Calculated properties

compound & symmetry & theory & result & experiment \\
\hline
Li$_2$CrO$_2$F & P$\bar{3}$m1 & DFT-HSE06 & max abs(m) in Cr atomic spheres 2.44 μ_B & - \\
Cu$_5$MnF$_{12}$ & C2/m & DFT-HSE06 & max abs(m) in Mn atomic spheres 4.14 μ_B; max abs(m) in Cu atomic spheres 0.84 μ_B & - \\
CuF$_2$ & Pbcn & DFT-HSE06 & max abs(m) in Cu atomic spheres 0.82 μ_B & CuF2 (P21/c): ordered moment 0.75 μB (for Cu, at 1.9 K, by neutron diffraction, on a powder) \\
Zn$_2$MnNbO$_6$ & P1 & DFT-HSE06 & max abs(m) in Mn atomic spheres 3.31 μ_B & - \\